First-principles data

Task: estimate the HSE06 result for rock-salt TaC [Fm-3m, no. 225].
Answer: density of states within about 0.4 eV of the Fermi level 0.257 states/eV per atom

Q: What does PBEsol give for In substituting for Zn in Mg3Y3AgCuZn [P3] (1 in 6)?
A: The density of states within about 0.4 eV of the Fermi level is 0.835 states/eV per atom.

Task: estimate the r²SCAN result for a neutral In-on-Ag antisite (next to 12 Ag) in Au3Ag5In4 [P3m1] (48-atom cell).
Answer: density of states within about 0.4 eV of the Fermi level 0.305 states/eV per atom

Q: What does HSE06 give for a substitutional P impurity at the N site in Mn6CN2 [P-31m, no. 162] (site fraction 1/6)?
A: The density of states within about 0.4 eV of the Fermi level is 0.341 states/eV per atom, the spin polarisation near the Fermi level is -25.33 %, the net spin moment of the cell is 56.86 μB and the largest spin moment on one atom is 3.244 μB.

Q: What does PBEsol give for AlB2-type CrB2 [P6/mmm]?
A: The density of states within about 0.4 eV of the Fermi level is 0.749 states/eV per atom, the spin polarisation near the Fermi level is 43.53 % and the largest spin moment on one atom is 0.576 μB.
Measurements on it find an ordered moment of 0.5 μB (for Cr, in a cycloidal order, by neutron scattering, on a very thin sample).

Task: estimate the PBEsol result for a substitutional As impurity at the Si site (next to 3 Co, 5 Hf and 1 Si) in CoHf3Si3 [C2/m, no. 12] (site fraction 1/18).
Answer: density of states within about 0.4 eV of the Fermi level 0.505 states/eV per atom

Task: estimate the PBEsol result for a substitutional Au impurity at the Pt site in ZnPt2MgBa [I-4m2, no. 119] (site fraction 1/10).
Answer: density of states within about 0.4 eV of the Fermi level 0.377 states/eV per atom

Task: estimate the HSE06 result for Te substituting for Se (2-fold site) in a sheet of WSnS2Se2 (25% Te).
Answer: density of states within about 0.4 eV of the Fermi level 0.256 states/eV per atom